Simulation summary

compound & space group & theory & result & experiment \\
\hline
alpha-strontium orthophosphate & R-3m, No. 166 & B3LYP & C33 170 GPa; C44 34.9 GPa; C66 36.0 GPa & - \\
orthorhombic LuCoC2 & Amm2, No. 38 & vdW-DF-cx & spin moment at the Co site 0.00 Bohr magnetons & - \\
monoclinic molybdenum dioxide & P21/c, No. 14 & r²SCAN+U & mean atomic volume 11.6 Å3/atom & volume 10.96 Å³/atom (diffraction) \\
orthorhombic dicalcium cuprate (Ca2CuO3) & Immm, No. 71 & vdW-DF-cx & C33 276 GPa; C44 104 GPa; C66 41.6 GPa & - \\